When La$_2$RuAlO$_6$ (space group P4/mmm) is calculated with CHGNet 0.3.0 (machine-learned potential) (remark: without LO-TO splitting), the highest-frequency Γ mode without LO–TO splitting is 789 1/cm.
When NaCl is calculated with DFT-PBEsol (remark: without LO-TO splitting), the highest-frequency Γ mode without LO–TO splitting is 169 1/cm. In the lab, NaCl (Fm-3m) shows a highest zone-centre phonon of 164 cm⁻¹ (film, far-infrared transmission).
We ran DFT-PBEsol on PbGe$_7$ (space group P3m1) (remark: without LO-TO splitting) and found that its highest-frequency Γ mode without LO–TO splitting is 267 1/cm.
When SbTaBr$_8$ (space group P2/m) is calculated with PBE+D3(BJ) (remark: without LO-TO splitting), the highest-frequency Γ mode without LO–TO splitting is 245 1/cm.
When GeSi$_2$ (space group P$\bar{3}$m1) (biaxially strained by +1.2% in the (0001) plane) is calculated with MACE-MPA-0 (machine-learned potential) (remark: without LO-TO splitting), the highest-frequency Γ mode without LO–TO splitting is 411 1/cm.
We ran PET-MAD-S 1.6 (machine-learned potential) on Al$_2$PSb (space group R3m) (biaxially strained by -1.6% in the (0001) plane) (remark: without LO-TO splitting) and found that its highest-frequency Γ mode without LO–TO splitting is 414 1/cm.
We ran DFT-PBE on hcp Hf (space group P63/mmc) (-0.75% biaxial strain in the (10-10) plane) (remark: without LO-TO splitting) and found that its highest-frequency Γ mode without LO–TO splitting is 101 1/cm.
We ran PET-OMat-S (machine-learned potential) on SrAu$_5$ (space group P6/mmm) (uniaxial ε_[0001] = +1.5%, ε$_⊥$ = 0) (remark: without LO-TO splitting) and found that its highest-frequency Γ mode without LO–TO splitting is 156 1/cm.
When KNaGa$_2$Te$_4$ (space group I422) is calculated with DFT-PBEsol (remark: without LO-TO splitting), the highest-frequency Γ mode without LO–TO splitting is 223 1/cm.
We ran DFT (LDA) on Al2PAs (space group R3m) (remark: without LO-TO splitting) and found that its highest-frequency Γ mode without LO–TO splitting is 423 1/cm.
We ran PBE+D3(BJ) on WS$_2$ (space group P6$_3$/mmc) (biaxially strained by +0.8% in the (0001) plane) (remark: without LO-TO splitting) and found that its highest-frequency Γ mode without LO–TO splitting is 434 1/cm. When WS2 (P63/mmc) is measured, the highest zone-centre phonon is 438 cm⁻¹ (at 300 K, by infrared reflectance, on a pressed pellet).
We ran DFT-PBEsol on NiAl$_5$ (space group C2/m) (remark: without LO-TO splitting) and found that its highest-frequency Γ mode without LO–TO splitting is 396 1/cm.
When NbBi (space group I4$_1$md) (biaxially strained by -1.6% in the (001) plane) is calculated with DFT (LDA) (remark: without LO-TO splitting), the highest-frequency Γ mode without LO–TO splitting is 216 1/cm.
When InGa$_2$SbAs$_2$ (space group P3m1) is calculated with SevenNet-l3i5 (machine-learned potential) (remark: without LO-TO splitting), the highest-frequency Γ mode without LO–TO splitting is 229 1/cm.
We ran rev-vdW-DF2 on MoZrSe$_4$ (space group P$\bar{6}$m2) (biaxially strained by +1% in the (0001) plane) (remark: without LO-TO splitting) and found that its highest-frequency Γ mode without LO–TO splitting is 295 1/cm.
We ran DFT-PBE on BiSeCl (space group Pnma) (at 1.5 GPa) (remark: without LO-TO splitting) and found that its highest-frequency Γ mode without LO–TO splitting is 231 1/cm.
When TaO$_2$F (space group P4/mmm) ([001] axis strained uniaxially by -3.6%) is calculated with DFT-PBE (remark: without LO-TO splitting), the highest-frequency Γ mode without LO–TO splitting is 603 1/cm.
When ScGaN$_2$ (space group R3m) is calculated with MACE-MPA-0 (machine-learned potential) (remark: without LO-TO splitting), the highest-frequency Γ mode without LO–TO splitting is 561 1/cm.
When WAg$_3$ (space group I4/mmm) is calculated with SevenNet-l3i5 (machine-learned potential) (remark: without LO-TO splitting), the highest-frequency Γ mode without LO–TO splitting is 175 1/cm.
When Sr$_4$Nb$_2$O$_9$ (space group P$\bar{3}$m1) is calculated with SevenNet-l3i5 (machine-learned potential) (remark: without LO-TO splitting), the highest-frequency Γ mode without LO–TO splitting is 825 1/cm.
When CdHgSeTe (space group R3m) (under 1 GPa pressure) is calculated with CHGNet 0.3.0 (machine-learned potential) (remark: without LO-TO splitting), the highest-frequency Γ mode without LO–TO splitting is 142 1/cm.
When TaVCo$_2$ (space group P4/mmm) is calculated with PET-OMat-S (machine-learned potential) (remark: without LO-TO splitting), the highest-frequency Γ mode without LO–TO splitting is 252 1/cm.
We ran SevenNet-l3i5 (machine-learned potential) on Hg$_2$SeTe (space group R3m) (remark: without LO-TO splitting) and found that its highest-frequency Γ mode without LO–TO splitting is 150 1/cm.
When an atomically thin sheet of TiS$_2$ is calculated with SevenNet-0 (machine-learned potential) (remark: without LO-TO splitting), the highest-frequency Γ mode without LO–TO splitting is 359 1/cm.
When LiTiAg2 (space group Fm-3m) is calculated with DFT-PBEsol (remark: without LO-TO splitting), the highest-frequency Γ mode without LO–TO splitting is 373 1/cm.
When Al3P2As (space group Imm2) is calculated with DFT-PBE (remark: without LO-TO splitting), the highest-frequency Γ mode without LO–TO splitting is 424 1/cm.
When Re$_2$SSe$_3$ (space group P$\bar{6}$m2) is calculated with PBE+D3(BJ) (remark: without LO-TO splitting), the highest-frequency Γ mode without LO–TO splitting is 360 1/cm.
When ZrPtS2Se2 (space group P-3m1) is calculated with PBE+D3(BJ) (remark: without LO-TO splitting), the highest-frequency Γ mode without LO–TO splitting is 326 1/cm.
When Mg$_6$Zn$_2$GaN (space group P4/mmm) is calculated with DFT-PBE (remark: without LO-TO splitting), the highest-frequency Γ mode without LO–TO splitting is 631 1/cm.
When In$_2$Sc$_3$N$_5$ (space group R$\bar{3}$m) is calculated with PET-OMAD-S (machine-learned potential) (remark: without LO-TO splitting), the highest-frequency Γ mode without LO–TO splitting is 634 1/cm.
When In$_3$GaSe$_4$ (space group Cm) (uniaxial ε_[010] = +3.6%, ε$_⊥$ = 0) is calculated with PET-OMat-S+D3(BJ) (machine-learned potential) (remark: without LO-TO splitting), the highest-frequency Γ mode without LO–TO splitting is 243 1/cm.
When Ta$_4$V$_2$C$_3$N$_3$ (space group P$\bar{6}$2m) is calculated with SevenNet-l3i5 (machine-learned potential) (remark: without LO-TO splitting), the highest-frequency Γ mode without LO–TO splitting is 704 1/cm.